At the PBEsol level, tetragonal MgCd₂ZnSe₄ in P4̄2m shows a minimum optical phonon frequency ω_min at the Γ point (imaginary modes negative) of 41.29 cm-1.
According to MACE-MPA-0 (machine-learned potential), orthorhombic Ag₃Au₅ in Amm2 (remark: without LO-TO splitting) has a maximum zone-center phonon frequency (no LO-TO splitting) of 140 cm-1.
According to r²SCAN, tetragonal RhSn₂ in I4/mcm (+1% biaxial strain in the (001) plane) has a strain component in the direction normal to (001) of -0.719 %.
At the r²SCAN-L level, tetragonal Ru₄PtAl₅ in P4/mmm (on the lattice of Co4PtAl5) shows a computed bandgap energy of 0.00 eV.
At the AM05 level, cubic W₆IrNi in Pm3̄ (on the lattice of Nb6IrNi) shows a DOS near E_F (about ±0.2 eV) of 1.306 states/eV per atom.
According to PBEsol+U, tetragonal La₂Cr₂O₃Se₂ in I4/mmm (remark: not the ground state) has a magnetic moment of 0.89 μB per atom.
At the vdW-DF-cx level, V2CP2 in C2/m shows a DOS near E_F (about ±0.2 eV) of 0.419 states/eV per atom.
At the HSE06+D3 level, triclinic GaBrCl₂ in P1 shows a mass density of 3.595 g/cm³, an average nearest-neighbor distance ⟨d_NN⟩ of 2.404 angstrom, an a of 6.145 angstrom, a unit-cell parameter b of 6.151 angstrom, a cell length c of 6.510 angstrom and an average distance from the Ga site to its 6 nearest neighbors of 2.423 angstrom.
According to r²SCAN, Hf2Ti2CN3 in Pmm2 has a DOS near E_F (about ±0.2 eV) of 0.357 states/eV per atom.
When unstrained Sr2CuO3 (Immm) is measured, the volume is 14.54 Å³/atom (diffraction). At the r²SCAN level, orthorhombic Sr₂CuO₃ in Immm (+1% biaxial strain in the (010) plane) shows a volume of 14.7 Å³ per atom.
According to RPA@r²SCAN, tetragonal NiPtAl₂ in P4/mmm has a formation energy per atom of -0.79 eV per atom.
At the GAM level, hexagonal LaIrAu in P6̄m2 (remark: doubtful: it relaxed to a cell whose proportions differ from the given one's by over 8%) shows a DOS near E_F (about ±0.2 eV) of 0.854 states/eV per atom, an average Fermi velocity of 2.736 10⁵ m/s, a stiffness matrix element C11 of 113.1 GPa, a stiffness matrix element C12 of 116.1 GPa, a stiffness matrix element C13 of 67.46 GPa and a stiffness matrix element C33 of 38.94 GPa.
According to r²SCAN, orthorhombic Ga₃Sb₂N in Cmc2₁ has a highest zone-center phonon frequency of the computed cell of 539.1 cm-1 and an enthalpy of mixing ΔH_mix from the P63mc end members GaN and GaSb of 205.2 meV/atom.
At the PBEsol level, orthorhombic Mn₃Mo in Immm (-2.4% biaxial strain in the (001) plane, other dimensions held) (remark: without LO-TO splitting) shows a maximum zone-center phonon frequency (no LO-TO splitting) of 322 cm-1.
At the r²SCAN+SOC level, Cd4SnSe5 in I4/mmm shows a volume of 23.7 Å³ per atom.
According to r²SCAN+rVV10, orthorhombic Hf₃Mn₂In in Cmmm has a computed bandgap energy of 0.00 eV.
According to r²SCAN, Hf2ZrIr6Pt3 in C2/m has a volume of 15.6 Å³ per atom.
According to PBEsol, W2Mo4RuRh in Pmmm has a DOS near E_F (about ±0.2 eV) of 1.126 states/eV per atom, an arithmetic mean of the Voigt and Reuss shear moduli of 112.2 GPa, a Young's modulus (Voigt–Reuss–Hill average) of 299.1 GPa, a Poisson's ratio (Hill) of 0.333, a v_L (polycrystal) of 5.837 km s⁻¹ and an aggregate shear-wave velocity V_S of 2.919 km s⁻¹.
According to PBEsol, monoclinic Ba₂CaMgN₈ in C2 has an aggregate shear-wave velocity V_S of 1.895 km s⁻¹ and an elastic Debye temperature θ_D of 254.4 K.
Measurements on unstrained KTaO3 (perovskite, Pm-3m) find a band gap of 3.6 eV. According to HSEsol, cubic KTaO₃ (+2.4% shear strain between [001] and [110]) has a computed bandgap energy of 3.49 eV.
According to LDA, cubic MgHfIrTl in F4̄3m (remark: without LO-TO splitting) has a maximum zone-center phonon frequency (no LO-TO splitting) of 290 cm-1.
At the PET-OMAD-S+D3(BJ) (machine-learned potential) level, triclinic H₃F₂ in P1 (at 4.5 GPa) shows a minimum optical phonon frequency ω_min at the Γ point (imaginary modes negative) of 71.71 cm-1.
At the r²SCAN+D3(BJ) level, hexagonal Ga₂TeSe in P6̄m2 (-2.4% uniaxial strain along [11-20]) shows a minimum optical phonon frequency ω_min at the Γ point (imaginary modes negative) of 16.72 cm-1.
According to r²SCAN, rhombohedral La₄Mg₃Ga in R3̄m (at 3 GPa) has a volume of 28.0 Å³ per atom.